Crystal	Symmetry	System	Functional	Remark	Result	measured
Hf5MnAs4	No. 12	-	PBE	-	calculated band gap 0.00 eV	-
Zn6S2Se3Te	No. 156	Sb_Se center (site 1 of 3), sublattice concentration 1/9	r2SCAN+D4	doubtful: it includes the strain energy of another functional's geometry	substitution energy 2.66 eV	-
FeSi-type PtAl	-	-	PBEsol	-	energy of formation -1.06 eV per atom	formation enthalpy -199.9 kJ/mol, or -1.036 eV/atom (quoted from the de Boer and Pretorius compilations)
Zr2NbCN2	Imm2	(010) surface, 6.8 Å film	r2SCAN	doubtful	density of states within about 0.2 eV of the Fermi level 0.253 states/eV per atom	-
VTaNbC3	No. 156	-	LDA	-	density of states within about 0.4 eV of the Fermi level 0.413 states/eV per atom	-
WMo	No. 65	(100) face, d_slab = 11.0 Å	PBE	-	density of states within about 0.2 eV of the Fermi level 0.872 states/eV per atom	-
SnGe4STe4	No. 8	I_Te center (site 2 of 4), sublattice concentration 1/12	r2SCAN+rVV10	-	lattice constant a 7.303 Å; lattice constant b 4.141 Å; lattice constant c 17.95 Å; mean distance from the doped site to its 3 nearest neighbours 3.031 Å; change in volume per atom 0.682 %	-
GeSi2N4	No. 9	neutral Si_i center, 28-atom supercell, elemental reference states	PET-OMat-S+D3(BJ) (machine-learned potential)	-	defect formation energy 7.47 eV	-